DFT results

Formula	Symmetry	Case	Theory	Remark	Result	lab value
CaIn2I4	No. 12	-	DFT-LDA	without LO-TO splitting	ω_max(Γ) 192 1/cm	-
C13H12N2O2	No. 2	+2.4% biaxial strain in the (001) plane	HSE06+D3	-	theoretical bandgap 3.61 eV	-
MgCdHg2Se4	No. 2	+2.4% biaxial strain in the (010) plane	PET-MAD-S 1.6 (machine-learned potential)	-	strain energy 3.426 meV/atom; average in-plane normal stress (+ tensile, − compressive) 0.795 GPa	-
Cd5ZnS2Te4	No. 8	-	r2SCAN meta-GGA	-	average volume per atom 30.5 Å³/atom	-
1T-Nb2CS2	-	+2.25% shear strain between [1-100] and [0001]	r2SCAN+D3(BJ)	-	electronic density of states near the Fermi level (within about 0.2 eV) 0.288 states/eV per atom; strain energy 0.585 meV/atom; τ 0.523 GPa	-
C20H14F4O4	No. 2	at 1 GPa	CHGNet 0.3.0+D3(BJ) (machine-learned potential)	without LO-TO splitting	ω_max(Γ) 3416 1/cm	-
Ba3GeO4	P4/mmm	-	r2SCAN meta-GGA	-	average volume per atom 19.6 Å³/atom	-
TaPd	P4/mmm	-	HSE06 hybrid DFT	-	electronic density of states near the Fermi level (within about 0.2 eV) 0.568 states/eV per atom; mean Fermi speed 6.499 10⁵ m/s; G_Hill 77.71 GPa; E_Hill 208.8 GPa; elastic constant C11 397.5 GPa; elastic constant C12 119.0 GPa	-
Cd3Zn2S3Te2	I-4m2	-	DFT (PBEsol)	-	unit cell dimension a 4.182 Å; cell length c 29.64 Å; density 5.250 g cm⁻³; ⟨d_NN⟩ 2.509 Å	-
ordered W0.5Mo0.5	No. 35	+1% biaxial strain in the (001) plane	DFT (PBEsol)	-	theoretical bandgap 0.00 eV	-
SnSb3	No. 166	-	SCAN+rVV10	-	electronic density of states near the Fermi level (within about 0.2 eV) 0.416 states/eV per atom	-
Co2V2Se3S3	No. 6	-	PBEsol+DMFT	-	largest local d moment surviving at long times in the paramagnet 0.654 μB; max. d-shell μ_inst 1.956 μB; mass enhancement m*/m 1.542	-
Bi2Se3	P21/m	-	HSE06 hybrid DFT	-	theoretical bandgap 1.46 eV	Bi2Se3 (tetradymite, R-3m): band gap 0.27 eV (298 K)
MnPd3Au4	Immm	-	DFT (PBEsol)	-	ΔH_f -0.14 eV atom⁻¹	-
Si4AsN3O2	No. 9	P1 order with 31% unlike pairs	DFT-LDA	doubtful: it includes the strain energy of another functional's geometry	relative energy taking the P1 atomic ordering with 54% unlike-species pairs as zero -59.92 meV/atom	-
PbGe7SeTe7	No. 8	-4.5% uniaxial strain along [100]	r2SCAN meta-GGA	-	longest center-to-vertex distance in the Pb coordination polyhedron 3.438 Å; mean lateral strain ε_lat 2.866 %	-
SnFe3	No. 221	-	HSE06 hybrid DFT	-	theoretical bandgap 0.00 eV	-
Ta2RuCo3	R-3m	-	r2SCAN meta-GGA	-	electronic density of states near the Fermi level (within about 0.2 eV) 1.422 states/eV per atom	-
Ti3Se5	No. 15	+2.4% uniaxial strain along [010]	r2SCAN meta-GGA	-	average volume per atom 21.2 Å³/atom	-
Pb5Se2I6	C2/m	on the lattice of Pb5S2I6	SCAN	doubtful	orientationally averaged effective hole mass (harmonic average) 0.659 m0	-
PbIn2SnO6	No. 148	at 1.5 GPa	HSE06 hybrid DFT	doubtful	orientationally averaged effective hole mass (harmonic average) 1.455 m0	-
TaNb2Ni2Al7	No. 8	at 4 GPa	LDA+SOC	-	electronic density of states near the Fermi level (within about 0.4 eV) 0.598 states/eV per atom	-
PbBiAsSe5	No. 2	-	HSE06 hybrid DFT	-	average volume per atom 30.1 Å³/atom	-
TaPt4S6Se4	P3m1	-	r2SCAN+rVV10	-	unit cell dimension a 3.578 Å; density 8.024 g cm⁻³; ⟨d_NN⟩ 2.450 Å	-
MoRu3NiSi7	Pmm2	-	PET-OMat-S (machine-learned potential)	doubtful: it relaxed to a cell whose proportions differ from the given one's by over 8%	average volume per atom 15.1 Å³/atom	-
C17H22B10	No. 2	at 0.5 GPa	HSE06+D3	-	unit cell dimension a 6.690 Å; lattice parameter b 11.58 Å; cell length c 12.46 Å; density 1.286 g cm⁻³; ⟨d_NN⟩ 1.164 Å; shortest B–neighbor distance in the first coordination shell 1.175 Å	C17H22B10 (P-1): a = 6.971, b = 11.76, c = 12.98 Å (single crystal, 293 K, single-crystal X-ray diffraction, on the paper's own axes)
C3H9Br2IS	No. 15	-	HSE06 hybrid DFT	-	theoretical direct band gap 3.532 eV	-
Ag2ZnGeTe4	No. 121	-	PET-OMAD-S (machine-learned potential)	-	bulk elastic modulus 47 GPa	-
Rb2HfCl4Br2	No. 12	-	r2SCAN0	-	theoretical direct band gap 6.021 eV	-
HgZn3S3Te	No. 160	-	Stillinger-Weber (force field)	without LO-TO splitting	ω_max(Γ) 452 1/cm	-
Fe4PtPd3	No. 12	-	WC	doubtful: it includes the strain energy of another functional's geometry	ΔH_f -0.11 eV atom⁻¹	-
B2Al5P7	R3m	-	HSE06 hybrid DFT	-	theoretical bandgap 1.80 eV	-